We ran B3LYP on SbBN2 (C2/m) and found that its calculated direct band gap is 1.834 eV.
When Sn2BiLiO6 (R3) (at 8 GPa) is calculated with DFT (PBE), the calculated direct band gap is 2.715 eV.
We ran HSE06@PBE on c-Na3SbS4 (at 2 GPa) and found that its calculated direct band gap is 3.074 eV.
We ran GW (G0W0 from PBE) on zinc-blende ZnO and found that its calculated direct band gap is 1.727 eV. Measurements on it find a band gap of 3.27 eV (zinc blende).
We ran LAK on Ga4PAs3 (R3m) (-1.5% uniaxial strain along [0001]) and found that its calculated direct band gap is 1.353 eV. Experiment gives Ga4PAs3 (alloy, F-43m) a band gap of 1.72 eV (film, photoluminescence).
We ran HSE06@PBE on SnZnO2 (P4mm) and found that its calculated direct band gap is 2.471 eV.
When SiS2 (P4_2/nmc) is calculated with B3LYP, the calculated direct band gap is 3.427 eV.
When In2Si3O9 (P6_3/mcm) is calculated with HSE06@PBE, the calculated direct band gap is 4.207 eV.
We ran WC on AlGaBN3 (P3m1) and found that its calculated direct band gap is 3.180 eV.
When ZrSi5N8 (I-4) is calculated with DFT (PBEsol), the calculated direct band gap is 3.342 eV.
When Sn2TiS4Se2 (P-3m1) (-0.8% biaxial strain in the (0001) plane) is calculated with DFT-LDA (remark: doubtful: the gap is so narrow that the bands may be crossed or inverted), the calculated direct band gap is 0.140 eV.
We ran DFT-LDA on InTlI2 (P4/mmm) and found that its calculated direct band gap is 1.246 eV.
When zinc-blende CdSe (F-43m) is calculated with DFT (PBE), the calculated direct band gap is 0.487 eV. Measurements on it find a band gap of 1.7 eV (sphalerite, 300 K, direct).
We ran HSEsol on Ta2ScYO8 (P2) and found that its calculated direct band gap is 5.768 eV.
When BeLa2Sb2Te (P-6m2) is calculated with DFT (PBE), the calculated direct band gap is 0.908 eV.
When a sheet of YI3 is calculated with LAK, the calculated direct band gap is 3.659 eV.
When VAu3Se3S (R3m) is calculated with DFT (PBE), the calculated direct band gap is 0.712 eV.
We ran HSE06@PBE on LiOH (P4/nmm) and found that its calculated direct band gap is 6.121 eV.
We ran HSE06 hybrid DFT on SnTiSr2O6 (Pmm2) and found that its calculated direct band gap is 4.419 eV.
We ran PBE0 on ordered K0.75Rb0.25NaSe (P-43m) and found that its calculated direct band gap is 3.674 eV.
We ran DFT-LDA on Cs4InNbBr12 (R-3m) and found that its calculated direct band gap is 0.542 eV.
We ran HSE06 hybrid DFT on AlB2N2As (Cm) and found that its calculated direct band gap is 2.212 eV.
When VBiCa2O6 (I4/m) is calculated with DFT-LDA, the calculated direct band gap is 0.696 eV.
We ran HSE06+D3(BJ)-ATM on Ti2ZrBa3O9 (Amm2) (+1% biaxial strain in the (001) plane) and found that its calculated direct band gap is 3.799 eV.